HSE06@PBE run on ZrPI, two-dimensional crystal, +1% in-plane biaxial strain finished: calculated electronic band gap = 2.58 eV
PBEsol run on rock-salt SrO in Fm-3m, No. 225 finished: calculated electronic band gap = 3.25 eV [experiment: band gap 5.7 eV]
r2SCAN run on Zn3MgO4 in Pm, No. 6 finished: calculated electronic band gap = 1.82 eV [experiment: Zn3MgO4 (alloy, P63mc): band gap 3.83 eV (film, optical absorption)]
SCAN run on Sn2CdSe2Te in C2, No. 5, C2 ordered phase, 50% dissimilar pairs finished: calculated electronic band gap = 0.00 eV
PW91 run on Sn2Mn5ScC2 in I4/mmm, No. 139, (110) in-plane biaxial strain of +1.5% finished: calculated electronic band gap = 0.00 eV
revPBE run on PbGaHf6 in Pm-3, No. 200 finished: calculated electronic band gap = 0.00 eV
PBE0@PBE run on La2ZnP2Te in P-6m2, No. 187 finished: calculated electronic band gap = 2.60 eV
HSE06@PBE run on rock-salt SrS in Fm-3m finished: calculated electronic band gap = 3.56 eV [experiment: band gap 4.1 eV]
PBE0 run on GaInCu2Te4 in I-4, No. 82, uniaxial [001] strain of +1.5% finished: calculated electronic band gap = 1.71 eV [experiment: GaInCu2Te4 (alloy, I-42d): band gap 1.27 eV (film, optical absorption)]
WC run on InTe in Pnnm finished: calculated electronic band gap = 0.26 eV [experiment: InTe (I4/mcm): band gap 0.22 eV (polycrystal, optical absorption)]
GW (G0W0 from PBE) run on AlGa3N4 in P3m1, No. 156, uniaxial [0001] strain of +1% finished: calculated electronic band gap = 3.25 eV [experiment: AlGa3N4 (alloy, P63mc): band gap 3.95 eV (film, 106 nm, 300 K, spectroscopic ellipsometry)]
HSE06+D3(BJ) run on LiO in P42/mmc, on the lattice of AgO finished: calculated electronic band gap = 0.00 eV [experiment: unstrained LiO (P63/mmc): optical gap 3.0 eV (powder, 295 K, UV/Vis diffuse reflectance)]
PBEsol run on GaTi6BSb in P-6, No. 174, at a pressure of 4 GPa finished: calculated electronic band gap = 0.00 eV
HSE06@PBE run on In5AlP3As3 in P3m1, +1.8% shear strain between [11-20] and [1-100] finished: calculated electronic band gap = 0.98 eV
HSE06+D3(BJ)-ATM run on Y2O3 in Pbcn finished: calculated electronic band gap = 6.00 eV [experiment: Y2O3 (cubic, Ia-3): band gap 5.6 eV]
PBEsol run on Sn3Si7 in R3m, No. 160, (0001) in-plane biaxial strain of -2.4% finished: calculated electronic band gap = 0.00 eV
HSE03 run on CaMnTe2 in C2/m, -2.25% uniaxial strain along [010] finished: calculated electronic band gap = 1.67 eV
PBE run on Sn2Pd2TiZr in P-4m2, No. 115, at a pressure of 6 GPa finished: calculated electronic band gap = 0.49 eV
HSE06 run on anti-K2NiF4-type Ca4Sb2O finished: calculated electronic band gap = 1.62 eV
LDA run on SnZnO2 in P4/nmm, No. 129 finished: calculated electronic band gap = 0.00 eV
PBEsol0 run on In2AlN3 in I-4m2, on the lattice of Ga2AlN3 finished: calculated electronic band gap = 2.95 eV
HSE06@PBE run on Li8ZrO6 in R-3, +1.8% shear strain between [11-20] and [1-100] finished: calculated electronic band gap = 6.97 eV
HSE06 run on chalcopyrite-type SnZnSb2, uniaxial [001] strain of +1.6% finished: calculated electronic band gap = 0.38 eV [experiment: unstrained SnZnSb2 (chalcopyrite, I-42d): band gap 0.4 eV]
GLLB-SC run on Sb2SeTe2, two-dimensional crystal, +0.5% in-plane biaxial strain finished: calculated electronic band gap = 1.39 eV